compound & symmetry & system & method & remark & result & measured \\
\hline
WMo$_2$S$_2$Se$_4$ & Cm & - & r2SCAN+D3(BJ) & - & a 15.92 angstrom; b-axis length 3.261 angstrom; c-axis lattice parameter 7.428 angstrom; D$_{calc}$ 7.093 g/cm^3; avg. NN distance r$_{NN}$ 2.465 angstrom; cell angle beta (conventional cell) 113.4 deg & - \\
Hf$_2$GeN$_4$ & I$\bar{4}$2d & uniaxial [001] strain of -1.2% & DFT-r2SCAN & - & a 7.359 angstrom; c-axis lattice parameter 6.542 angstrom; D$_{calc}$ 9.105 g/cm^3; avg. NN distance r$_{NN}$ 1.914 angstrom; minimum first-shell distance around N 1.855 angstrom; first-shell N bond distance (max.) 2.181 angstrom & - \\
ScHfP2 & I41/amd & - & DFT-r2SCAN & - & a 5.251 angstrom; c-axis lattice parameter 10.55 angstrom; D$_{calc}$ 6.516 g/cm^3; avg. NN distance r$_{NN}$ 2.626 angstrom & - \\
Zr$_2$TiS$_6$ & C2/m & - & r2SCAN+rVV10 & - & a 13.21 angstrom; b-axis length 3.594 angstrom; c-axis lattice parameter 8.530 angstrom; D$_{calc}$ 3.590 g/cm^3; avg. NN distance r$_{NN}$ 2.488 angstrom; cell angle beta (conventional cell) 105.1 deg & - \\
Ba3PtO4 & I4/mmm & +1% biaxial strain in the (001) plane & DFT-r2SCAN & - & a 6.463 angstrom; c-axis lattice parameter 7.077 angstrom; D$_{calc}$ 7.539 g/cm^3; avg. NN distance r$_{NN}$ 2.325 angstrom; minimum first-shell distance around Pt 2.057 angstrom; first-shell Pt bond distance (max.) 2.057 angstrom & - \\
2H-WS$_2$ & - & under 3 GPa & r2SCAN+D3(BJ) & - & a 3.146 angstrom; c-axis lattice parameter 11.97 angstrom; D$_{calc}$ 8.030 g/cm^3; avg. NN distance r$_{NN}$ 2.396 angstrom; minimum first-shell distance around S 2.396 angstrom; first-shell S bond distance (max.) 2.396 angstrom & WS2 (tungstenite, P63/mmc) at ambient pressure: a = 3.18 Å, density = 7.75 g/cm³ \\
Li$_6$YLuAs$_4$ & C2/m & +3% (100) biaxial strain & DFT-HSE06 & - & a 15.27 angstrom; b-axis length 4.323 angstrom; c-axis lattice parameter 7.486 angstrom; D$_{calc}$ 4.666 g/cm^3; avg. NN distance r$_{NN}$ 2.663 angstrom; minimum first-shell distance around As 2.573 angstrom & - \\
Ag$_3$PdNi & P2/m & under 8 GPa & DFT-PBEsol & - & a 4.730 angstrom; b-axis length 2.735 angstrom; c-axis lattice parameter 11.13 angstrom; D$_{calc}$ 11.38 g/cm^3; avg. NN distance r$_{NN}$ 2.651 angstrom; minimum first-shell distance around Ag 2.601 angstrom & - \\
NaNCO & R3m & at 7.5 GPa & DFT-r2SCAN & - & a 3.274 angstrom; c-axis lattice parameter 15.01 angstrom; D$_{calc}$ 2.324 g/cm^3; avg. NN distance r$_{NN}$ 1.466 angstrom; minimum first-shell distance around O 1.221 angstrom; first-shell O bond distance (max.) 1.221 angstrom & NaNCO (F5_1 type, R3m) at ambient pressure: density = 1.937 g/cm³; NaNCO (R3m) at ambient pressure: a = 3.576, c = 15.1 Å \\
CsTlCu$_2$Br$_3$Cl & P1 & -2.4% (001) biaxial strain & DFT-r2SCAN & - & a 6.589 angstrom; b-axis length 6.881 angstrom; c-axis lattice parameter 7.265 angstrom; D$_{calc}$ 4.582 g/cm^3; avg. NN distance r$_{NN}$ 2.470 angstrom; relative change in the (001) interplanar spacing 3.072 % & - \\
L10 IrMn & P4/mmm & +1.5% uniaxial strain along [001] & DFT-r2SCAN & - & a 2.748 angstrom; c-axis lattice parameter 3.636 angstrom; D$_{calc}$ 14.95 g/cm^3; avg. NN distance r$_{NN}$ 2.661 angstrom; minimum first-shell distance around Mn 2.661 angstrom; first-shell Mn bond distance (max.) 2.748 angstrom & unstrained IrMn (P4/mmm): a = 2.726, c = 3.643 Å (diffraction) \\
In2AsN & P4/mmm & at 4 GPa & DFT-r2SCAN & - & a 3.677 angstrom; c-axis lattice parameter 5.166 angstrom; D$_{calc}$ 7.572 g/cm^3; avg. NN distance r$_{NN}$ 2.583 angstrom; minimum first-shell distance around In 2.583 angstrom; first-shell In bond distance (max.) 2.600 angstrom & - \\
Sr2Au3Si & Pmm2 & - & DFT-r2SCAN & - & a 4.153 angstrom; b-axis length 4.545 angstrom; c-axis lattice parameter 7.895 angstrom; D$_{calc}$ 8.852 g/cm^3; avg. NN distance r$_{NN}$ 2.784 angstrom & - \\
GaAlN$_2$ & R$\bar{3}$m & uniaxial [0001] strain of +2.25% & DFT-r2SCAN & - & a 2.914 angstrom; c-axis lattice parameter 29.30 angstrom; D$_{calc}$ 5.767 g/cm^3; avg. NN distance r$_{NN}$ 2.068 angstrom; minimum first-shell distance around Al 2.046 angstrom; first-shell Al bond distance (max.) 2.058 angstrom & - \\
CaC2-type BaO$_2$ & - & - & DFT-HSE06 & - & a 3.804 angstrom; c-axis lattice parameter 6.857 angstrom; D$_{calc}$ 5.666 g/cm^3; avg. NN distance r$_{NN}$ 1.877 angstrom; minimum first-shell distance around Ba 2.695 angstrom; first-shell Ba bond distance (max.) 2.789 angstrom & a = 3.78 Å (diffraction), density = 5.43 g/cm³ (tetragonal) \\
Mg$_2$Cd$_2$STe$_3$ & Cm & - & DFT-r2SCAN & - & a 14.86 angstrom; b-axis length 4.467 angstrom; c-axis lattice parameter 7.734 angstrom; D$_{calc}$ 4.528 g/cm^3; avg. NN distance r$_{NN}$ 2.661 angstrom; cell angle beta (conventional cell) 100.4 deg & - \\
Ta2VFe3 & R-3m & - & DFT-r2SCAN & doubtful & a 4.903 angstrom; c-axis lattice parameter 11.89 angstrom; D$_{calc}$ 11.68 g/cm^3; avg. NN distance r$_{NN}$ 2.571 angstrom; mean separation ⟨d⟩ between iron and its 12 closest neighbors 2.655 angstrom & - \\
NaClF$_2$ & P6$_3$/mmc & - & DFT-r2SCAN & - & a 3.683 angstrom; c-axis lattice parameter 11.42 angstrom; D$_{calc}$ 2.388 g/cm^3; avg. NN distance r$_{NN}$ 1.997 angstrom & - \\
Te$_2$Se & P6$_3$mc & - & HSE06+D3 & - & a 4.040 angstrom; c-axis lattice parameter 12.67 angstrom; D$_{calc}$ 6.199 g/cm^3; avg. NN distance r$_{NN}$ 2.873 angstrom; minimum first-shell distance around Te 2.822 angstrom; first-shell Te bond distance (max.) 2.977 angstrom & - \\
LiHSe & Cc & - & DFT-HSE06 & - & a 5.869 angstrom; b-axis length 5.870 angstrom; c-axis lattice parameter 6.393 angstrom; D$_{calc}$ 2.625 g/cm^3; avg. NN distance r$_{NN}$ 1.848 angstrom; cell angle beta (conventional cell) 93.26 deg & - \\
In$_4$Ga$_3$AlSb$_8$ & P$\bar{4}$m2 & - & DFT-r2SCAN & - & a 4.486 angstrom; c-axis lattice parameter 25.43 angstrom; D$_{calc}$ 5.416 g/cm^3; avg. NN distance r$_{NN}$ 2.719 angstrom & - \\
LaRuCoB$_2$ & I$\bar{4}$m2 & - & DFT-r2SCAN & - & a 3.793 angstrom; c-axis lattice parameter 10.14 angstrom; D$_{calc}$ 7.297 g/cm^3; avg. NN distance r$_{NN}$ 2.273 angstrom; mean separation ⟨d⟩ between lanthanum and its 18 closest neighbors 3.200 angstrom & - \\
MgTi2O4 & Fd-3m & - & DFT-r2SCAN & - & a 8.454 angstrom; D$_{calc}$ 4.046 g/cm^3; avg. NN distance r$_{NN}$ 1.979 angstrom; minimum first-shell distance around O 1.952 angstrom; first-shell O bond distance (max.) 2.046 angstrom & a = 8.474 Å (spinel, powder), density = 4.05 g/cm³ (spinel, pycnometry) \\
TiAs & P-6m2 & -2% biaxial strain in the (0001) plane & DFT-r2SCAN & - & a 3.415 angstrom; c-axis lattice parameter 3.386 angstrom; D$_{calc}$ 5.962 g/cm^3; avg. NN distance r$_{NN}$ 2.599 angstrom; minimum first-shell distance around As 2.599 angstrom; first-shell As bond distance (max.) 2.599 angstrom & - \\
In$_4$Ga$_3$P$_3$As$_4$ & R3m & - & DFT-r2SCAN & - & a 4.123 angstrom; c-axis lattice parameter 70.95 angstrom; D$_{calc}$ 5.061 g/cm^3; avg. NN distance r$_{NN}$ 2.481 angstrom; minimum first-shell distance around As 2.443 angstrom; first-shell As bond distance (max.) 2.644 angstrom & - \\
In$_2$PAs & P3m1 & +1.2% (0001) biaxial strain & DFT-r2SCAN & - & a 4.290 angstrom; c-axis lattice parameter 13.84 angstrom; D$_{calc}$ 5.051 g/cm^3; avg. NN distance r$_{NN}$ 2.599 angstrom; minimum first-shell distance around P 2.570 angstrom; first-shell P bond distance (max.) 2.603 angstrom & - \\
Ba$_2$ZrPdO$_6$ & Fm$\bar{3}$m & - & DFT-r2SCAN & - & a 8.191 angstrom; D$_{calc}$ 6.869 g/cm^3; avg. NN distance r$_{NN}$ 2.197 angstrom & - \\
Sr$_2$RuGa & R3m & under 4.5 GPa & DFT-r2SCAN & - & a 4.195 angstrom; c-axis lattice parameter 22.61 angstrom; D$_{calc}$ 5.002 g/cm^3; avg. NN distance r$_{NN}$ 2.798 angstrom; minimum first-shell distance around Ru 2.422 angstrom; first-shell Ru bond distance (max.) 2.422 angstrom & - \\
Mg$_2$Pb$_3$S$_3$Se$_2$ & R$\bar{3}$m & - & DFT-HSE06 & - & a 4.054 angstrom; c-axis lattice parameter 50.65 angstrom; D$_{calc}$ 6.388 g/cm^3; avg. NN distance r$_{NN}$ 2.820 angstrom; minimum first-shell distance around S 2.712 angstrom; first-shell S bond distance (max.) 2.977 angstrom & - \\
CdZnHg$_2$STe$_3$ & Amm2 & -1.6% (001) biaxial strain & DFT-r2SCAN & - & a 4.371 angstrom; b-axis length 8.754 angstrom; c-axis lattice parameter 12.85 angstrom; D$_{calc}$ 6.715 g/cm^3; avg. NN distance r$_{NN}$ 2.604 angstrom; minimum first-shell distance around Te 2.607 angstrom & - \\
Hf$_2$WPd & P4/mmm & uniaxial [110] strain of +3% & DFT-r2SCAN & - & a 3.351 angstrom; c-axis lattice parameter 6.540 angstrom; D$_{calc}$ 14.64 g/cm^3; avg. NN distance r$_{NN}$ 2.827 angstrom; minimum first-shell distance around Hf 2.813 angstrom; first-shell Hf bond distance (max.) 3.367 angstrom & - \\
CaYS$_2$ & P6$_3$/mmc & - & DFT-r2SCAN & - & a 3.908 angstrom; c-axis lattice parameter 13.36 angstrom; D$_{calc}$ 3.630 g/cm^3; avg. NN distance r$_{NN}$ 2.787 angstrom & - \\